{"formula": "SnNaN", "sg": "P6_3mc", "xc": "DFT-r2SCAN", "E_f [eV/atom]": -0.21}
{"formula": "CdAg", "sg": "Pm-3m", "case": "on the lattice of MgAg", "xc": "DFT (LDA)", "stiffness matrix element C44 [GPa]": 72.24, "isotropic Poisson ratio (VRH)": 0.411}
{"formula": "AlBi2FeO6", "sg": "R3", "xc": "DFT-PBEsol", "calculated density [g/cc]": 8.451, "nearest-neighbor distance averaged over all atoms [Å]": 1.996, "cell parameter a [Å]": 5.474, "cell length c [Å]": 13.56, "avg. NN distance at the Al site (6 neighbors) [Å]": 1.929}
{"formula": "WVGe4", "sg": "Pmc2_1", "xc": "DFT-PBEsol", "average volume per atom [Å3/atom]": 15.2}
{"formula": "monoclinic HfO2", "sg": "P21/c", "xc": "DFT-PBE", "remark": "doubtful: it includes the strain energy of another functional's geometry", "E_f [eV/atom]": -3.61, "measured": "formation enthalpy = -1117 kJ/mol (298 K)"}
{"formula": "MnFeNi6", "sg": "P4/mmm", "case": "-1% biaxial strain in the (001) plane", "xc": "PET-OMat-S (machine-learned potential)", "energy difference ΔE with respect to the unstrained lattice [meV/atom]": 1.650, "direction-averaged in-plane stress σ_ip (positive for tension) [GPa]": -2.421}
{"formula": "indium monosulfide", "sg": "I4/mcm", "xc": "r2SCAN+SOC", "E_f [eV/atom]": -0.59, "measured": "InS (Pnnm): formation enthalpy = -133.9 kJ/mol (298 K)"}
{"formula": "3C-SiC", "sg": "F-43m", "case": "-3% biaxial strain in the (110) plane", "xc": "DFT-PBEsol", "calculated density [g/cc]": 3.380, "nearest-neighbor distance averaged over all atoms [Å]": 1.844, "shortest C–X distance (X in the first shell) [Å]": 1.844, "first-shell C bond distance (max.) [Å]": 1.871, "lattice strain perpendicular to the (110) planes [%]": 1.107, "measured": "unstrained SiC (β, F-43m): density = 3.2 g/cm³ (powder)"}
{"formula": "W3TaSi8", "sg": "Pmmm", "case": "(001) biaxial strain, ε = +3%", "xc": "DFT-PBE", "average volume per atom [Å3/atom]": 14.6}
{"formula": "PbSn2Si", "sg": "R3m", "xc": "revTPSS", "remark": "doubtful: it includes the strain energy of another functional's geometry", "E_f [eV/atom]": 0.29}
{"formula": "hafnium nickel tin", "sg": "F-43m", "case": "in the unit cell of HfPdSn", "xc": "DFT-PBE", "net magnetic moment μ [μ_B/atom]": 0.00}
{"formula": "ordered Hf0.5Zr0.5", "sg": "P-6m2", "case": "(0001) biaxial strain, ε = -1.5%", "xc": "PET-OMAD-S (machine-learned potential)", "average volume per atom [Å3/atom]": 21.7}